Within r2SCAN+rVV10, PdPt2S6 in P-3m1 is found to have a crystal density of 6.87 g/cm3, an E_hull (compound itself excluded from the hull) of 32 meV/atom and an atomisation energy per atom of 4.28 eV atom⁻¹. Within PBEsol, cubic Laves phase CaAl2 is found to have an intrinsic (phonon-limited) resistivity along the easy transport direction at 300 K of 10.38 μΩ-cm, a ρ_max/ρ_min over crystal directions of 1.00, an electron-phonon resistivity at 77 K in the Ziman approximation of 1.06 μΩ-cm, a phonon-limited TCR at 300 K of 0.39 % per K, a Drude scattering time τ at 300 K of 13.7 fs and a Drude plasma frequency ωp from PBEsol of 5.87 eV. Within r2SCAN+rVV10, K2MgSnI6 in P312 is found to have a cell volume per atom of 41.1 Å3/atom. Within r2SCAN, ScGaO3 in C2/m (temperature: 300) is found to have a LTC in the direction of easiest heat flow at 300 K from the phonon Boltzmann equation at the r2SCAN level of 32.29 W m-1 K-1, a r2SCAN BTE phonon thermal conductivity κph in the direction of poorest heat conduction at 300 K of 15.67 W m-1 K-1, a ratio of maximum to minimum directional lattice thermal conductivity at 300 K from the Boltzmann transport equation with the r2SCAN functional of 2.06, an isotopically pure average lattice thermal conductivity at 300 K (r2SCAN, BTE) of 22.18 W m-1 K-1, a mean fractional phonon linewidth at T = 300 K from r²SCAN Boltzmann transport calculations of 1.0 % and a thermal-conductivity-weighted median phonon mean free path at 300 K from r2SCAN BTE calculations of 66.3 nm. Within r2SCAN+rVV10 with independent particles and HSE06's gap, where absorption reaches 1 per μm, NaSbO2 in C2/c (remark: by direct transitions alone, 0.41 eV above the indirect gap) is found to have a threshold energy hν for an absorption coefficient of 1 per micron of 2.59 eV. OsAsP in P2/m was studied in Boltzmann equation in r2SCAN, where its proportion of κL due to wave-like phonon tunnelling at 300 K (Boltzmann equation, r2SCAN) equals 0.0 %, its lattice thermal conductivity (κxx + κyy + κzz)/3 at 300 K in r2SCAN equals 28.3 W m-1 K-1, its ratio of maximum to minimum directional lattice thermal conductivity at 300 K from the Boltzmann transport equation with the r2SCAN functional equals 1.35, its r2SCAN BTE phonon thermal conductivity κph in the direction of poorest heat conduction at 300 K equals 24.02 W m-1 K-1 and its mean fractional phonon linewidth at T = 300 K from r²SCAN Boltzmann transport calculations equals 0.5 %. Na3YF6 in Pna21 was studied in r2SCAN, where its cell volume per atom equals 12.6 Å3/atom. YZrH6 in Pm-3 was studied in r2SCAN, where its formation energy from the elements equals -0.49 eV atom⁻¹. Nb6ReRh in Pm-3 was studied in linear response in PBEsol, where its λe-ph equals 0.65. CaYPd2 in Fm-3m was studied in r2SCAN, where its crystal density equals 6.67 g/cm3, its E_hull (compound itself excluded from the hull) equals 24 meV/atom, its atomisation energy per atom equals 4.38 eV atom⁻¹ and its density of states at the Fermi level equals 0.49 per eV per atom. When Ru3Sn7 (Im-3m) is measured, the volume is 20.46 Å³/atom (293 K, diffraction). Within PBEsol, at 300 K with vibrations, Ru3Sn7 in Im-3m is found to have an atomic volume at 300 K with phonon contributions (PBEsol) of 20.57 Å3/atom. Cs2Ag3I7 in Pm was studied in r2SCAN+rVV10, where its formation energy from the elements equals -0.71 eV atom⁻¹.